Simulation summary

When orthorhombic TiAl2 (Cmmm) is calculated with GGA-PBEsol, the density of states within about 0.2 eV of the Fermi energy is 0.449 states/eV per atom.

We ran GGA-PBE on monoclinic Pt3PdGeSi3 (Pm) and found that its density is 11.23 g cm⁻³, its average nearest-neighbor distance is 2.455 Å, its a-axis length is 5.680 Å, its unit-cell edge length b is 3.639 Å, its cell parameter along the c axis is 6.069 Å and its ∠(a, c) of the conventional cell is 90.17 °.

We ran GGA-PBEsol on rhombohedral ScInN2 (R-3m) (under biaxial strain of +1% in the (0001) plane) and found that its relative change in the (0001) interplanar spacing is -0.568 %.

We ran rVV10 on trigonal Ge5C7 (P3m1) (under biaxial strain of -2% in the (0001) plane) and found that its a-axis length is 2.920 Å, its cell parameter along the c axis is 18.64 Å, its density is 5.394 g cm⁻³, its average nearest-neighbor distance is 1.819 Å, its distance from carbon to the closest atom in its first coordination shell is 1.494 Å and its maximum first-shell bond length around carbon is 1.924 Å.

We ran GGA-PBE on monoclinic W3Mo (P2/m) (under biaxial strain of -0.8% in the (100) plane) and found that its computed VBM–CBM gap is 0.00 eV.

We ran GLLB-SC on orthorhombic Ge2NF (Aem2) and found that its electron effective mass m* is 0.34 mₑ.

We ran PBE+D3(BJ) on monoclinic BiNbBr8 (C2/m) and found that its harmonic average of the effective mass of holes over crystal directions is 0.513 mₑ, its G_Hill is 6.76 GPa, its E_VRH is 17.30 GPa and its isotropic Poisson ratio (VRH) is 0.280.

We ran SevenNet-l3i5 (machine-learned potential) on trigonal NbSi7C8 (P3m1) and found that its elastic modulus C44 is 72.11 GPa, its isotropic Poisson ratio (VRH) is 0.285, its vL (polycrystal) is 9.608 km/s, its vt (polycrystal) is 5.271 km/s and its ΘD (elastic) is 788.4 K.

Experiment gives Lu2Fe3Si5 (Sc2Fe3Si5 type, P4/mnc) a band gap of 0 eV (a metal, no gap). When orthorhombic Lu2Fe3Si5 (Ibam) is calculated with HSE (remark: doubtful: the step to a band edge, which was taken from another method's bands, may not hold here), the computed VBM–CBM gap is 0.00 eV.

We ran mBJ on monoclinic ScAl5N6 (C2/m) (-2% axial strain in the [010] direction) and found that its computed VBM–CBM gap is 3.59 eV.

We ran GGA-PBEsol on tetragonal TiTaRu2 (P4/mmm) and found that its frequency of the lowest Γ-point optical mode (negative values denote imaginary frequencies) is 129.7 cm-1.

Experimentally, BiAsO4 (phase not stated) has a formation enthalpy of -795.21 kJ/mol (298.15 K). We ran MACE-MPA-0 (machine-learned potential) on tetrarooseveltite (bismuth arsenate) and found that its ΔHf is -1.47 eV/atom.

When HfCrFe2 (P4/mmm) (-1.2% uniaxial strain along [001]) is calculated with PET-MAD-S 1.6 (machine-learned potential) (remark: without LO-TO splitting), the highest Γ-point phonon frequency is 290 cm-1.

We ran r²SCAN on CuCoW2O8 (C2/c) and found that its maximum site-projected spin moment is 1.030 μB.

We ran GGA-PBEsol on monoclinic Bi2ZrWO8 (C2) (under biaxial strain of -1.2% in the (010) plane) and found that its maximum first-shell bond length around zirconium is 2.271 Å and its relative change in the (010) interplanar spacing is 1.169 %.

We ran GGA-PBEsol on rhombohedral Zn2SnGeO6 (R3) (under biaxial strain of -1.6% in the (0001) plane) and found that its relative change in the (0001) interplanar spacing is 1.486 %.

Measurements on HfO2 (P21/c) find a band gap of 5.9 eV. When monoclinic HfO2 (P21/c) is calculated with revPBE, the computed VBM–CBM gap is 4.08 eV.

When In6P5Sb (Cm) is calculated with GFN1-xTB (tight binding), the mean atomic volume is 27.7 Å³ per atom.

When trigonal In2NP (P3m1) is calculated with GGA-PBEsol, the mean atomic volume is 20.1 Å³ per atom.

We ran GGA-PBEsol on orthorhombic InAsF4 (Cmmm) and found that its ΔHf is -1.77 eV/atom.

We ran PBE+D3(BJ) on monoclinic Bi7Br3 (C2/m) and found that its DOS at EF is 0.506 states/eV per atom.

When cubic BaSrZr2O6 (Fm-3m) (under biaxial strain of -0.8% in the (001) plane) is calculated with DFT-LDA, the density is 6.021 g cm⁻³, the average nearest-neighbor distance is 2.221 Å, the distance from barium to the closest atom in its first coordination shell is 2.894 Å, the maximum first-shell bond length around barium is 2.912 Å and the relative change in the (001) interplanar spacing is 0.392 %.

We ran GGA-PBEsol on rhombohedral ZrSi2N4 (R3m) (under biaxial strain of +2.4% in the (0001) plane) and found that its mean atomic volume is 10.4 Å³ per atom.

We ran r²SCAN on tetragonal Sr3Hf2SnO9 (P4/mmm) and found that its mean atomic volume is 13.7 Å³ per atom.

When vacancy-ordered double perovskite cesium tellurium chloride (Fm-3m) (-1% axial strain in the [110] direction) is calculated with GGA-PBEsol, the computed lowest direct band-gap energy E_dir is 2.761 eV.

When CuPt-type InGaP2 is calculated with PET-OMat-S+D3(BJ) (machine-learned potential), the mean atomic volume is 22.9 Å³ per atom.

We ran r²SCAN on orthorhombic Au4AgIn2Sn (Pmm2) (under uniaxial strain of -2.25% in the [100] direction, other dimensions fixed) and found that its average nearest-neighbor distance is 2.796 Å, its distance from silver to the closest atom in its first coordination shell is 2.831 Å and its maximum first-shell bond length around silver is 3.020 Å.

We ran LAK on orthorhombic AuSn8Sb (C222) (at a pressure of 8 GPa) and found that its computed VBM–CBM gap is 0.00 eV.

When Mo2Se3Te (Imm2) (+3% biaxial strain in the (010) plane, other dimensions held) is calculated with rev-vdW-DF2, the harmonic average of the effective mass of holes over crystal directions is 0.976 mₑ, the strain energy is 22.10 meV atom⁻¹ and the average in-plane normal stress (+ tensile, − compressive) is 5.251 GPa.

Measurements on CaGaSnH (P3m1) find a volume of 20.68 Å³/atom (diffraction). When trigonal CaGaSnH (P3m1) is calculated with PBE+D3, the mean atomic volume is 20.3 Å³ per atom.

When an atomically thin sheet of VSe2 (vanadium diselenide) (in-plane εxx = εyy = +0.8%) is calculated with HSE (remark: not the ground state; doubtful), the total magnetic moment per atom is 0.33 μ_B/atom.

When an atomically thin sheet of SnGe5Te3Se3 is calculated with GGA-PBE, the computed VBM–CBM gap is 0.66 eV.